Simulation summary

We ran RS-DDH on AgYF4 (P4/mmm) and found that its absorption edge at α = 10 μm⁻¹ is 9.544 eV, its reflectance at 589 nm is 3.799 %, its n at 589 nm is 1.484, its extinction coefficient κ (λ = 589 nm) is 0.000, its n at 193 nm is 1.568 and its extinction coefficient κ (λ = 193 nm) is 0.000. We ran DFT-PBEsol on Ca3In2O6 (I4/mmm) and found that its harmonic average of the effective mass of holes over crystal directions is 0.924 m_0 and its median of the optical transition energies is 6.880 eV. When Cu3BiSe4 (I-42m) is calculated with MVS, the reflectance at 589 nm is 16.78 %, the n at 589 nm is 2.174, the extinction coefficient κ (λ = 589 nm) is 0.613, the n at 193 nm is 2.600 and the extinction coefficient κ (λ = 193 nm) is 1.724. When TiAuTl2 (P4/mmm) is calculated with DFT-HSE06, the calculated bandgap energy is 0.0 eV. We ran mBEEF on SFMO (Sr2FeMoO6) (I4/m) and found that its density of states within about 0.2 eV of the Fermi energy is 0.178 states/eV per atom, its degree of spin polarisation around EF is -100 % and its maximum local spin moment is 3.926 μ_B. We ran WC on NbW2AgAl5 (C2) (-0.5% biaxial strain in the (100) plane) and found that its density of states within about 0.2 eV of the Fermi energy is 0.549 states/eV per atom. When Rb2MnFeC6N6 (Fm-3m) is calculated with DFT-PBEsol, the bulk modulus K is 91 GPa. When TaMoS2Te2 (P3m1) is calculated with DFT (LDA), the calculated bandgap energy is 0.0 eV. When Y2Cu2S5 (P42/m) is calculated with DFT-HSE06, the calculated bandgap energy is 0.0 eV. We ran PBEsol+U on Ti6O (P-31m) and found that its density of states within about 0.2 eV of the Fermi energy is 0.675 states/eV per atom. We ran DFT-r2SCAN on Al3BNAs3 (Cm) (using the Ga3BNAs3 cell parameters) and found that its average nearest-neighbor distance is 2.044 Å. We ran PET-OMat-S (machine-learned potential) on L12 Mn3Ge ((111) biaxial strain, ε = +1.6%) and found that its elastic strain energy is 6.971 meV atom⁻¹ and its ⟨σ∥⟩ (tension positive) is 5.595 GPa. As measured, CsCN (Pm-3m) has a formation enthalpy of -121 kJ/mol (298.15 K). When cesium cyanide (CsCN) (R3m) is calculated with RPA@r2SCAN, the formation energy from the elements is -0.4 eV/atom. We ran DFT-PBEsol on Cr4NiGaC2 (P-6m2) (-0.75% strain applied along the [11-20] axis) and found that its density of states within about 0.2 eV of the Fermi energy is 1.015 states/eV per atom, its elastic strain energy is 0.622 meV atom⁻¹ and its uniaxial normal stress (compression negative) is -2.395 GPa. When Nb4VC3 (P63/mmc) is calculated with DFT-PBEsol, the density of states within about 0.4 eV of the Fermi energy is 0.577 states/eV per atom, the degree of spin polarisation around EF is 5.06 % and the maximum local spin moment is 1.614 μ_B. We ran PBEsol+DMFT on TaNb2Si6 (C222) and found that its largest long-lived d-shell local moment in the paramagnetic state is 0.091 μ_B, its largest instantaneous d-shell magnetic moment is 1.710 μ_B and its mass enhancement factor is 1.042. When SrCuTeF (P4/nmm) is calculated with HSEsol, the calculated direct band gap is 2.419 eV and the harmonic average of the effective mass of holes over crystal directions is 0.468 m_0. In experiments on unstrained Ba2LaNbO6 (C2/m), the volume is 16.10 Å³/atom (diffraction). When Ba2LaNbO6 (C2/m) (-1.5% strain applied along the [010] axis) is calculated with DFT-PBEsol, the volume is 16 Å³ per atom. When Rb2PbSe2 (Ibam) (using the Rb2PbTe2 cell parameters) is calculated with DFT-HSE06, the calculated bandgap energy is 2.1 eV. In the lab, BaTi2O5 (C2) shows a volume of 12.70 Å³/atom (293 K, diffraction). We ran PET-MAD-S 1.6 (machine-learned potential) on barium dititanate (BaTi2O5) (Pnma) and found that its volume is 14 Å³ per atom. We ran DFT-HSE06 on VBr2Cl (Ama2) and found that its maximum local spin moment is 1.862 μ_B. When Ag2CuRu2 (I4/mmm) is calculated with SevenNet-0 (machine-learned potential), the lowest zone-center optical phonon frequency (negative if imaginary) is 33.17 cm⁻¹. When Ru2MoAl7Co (Cm) is calculated with DFT-r2SCAN, the net magnetization is 0.2 μB/atom. When NaClF (I4/mmm) ((110) biaxial strain, ε = -1.6%) is calculated with DFT-r2SCAN, the harmonic average of the effective mass of holes over crystal directions is 1.683 m_0, the elastic strain energy is 1.796 meV atom⁻¹ and the ⟨σ∥⟩ (tension positive) is -1.025 GPa.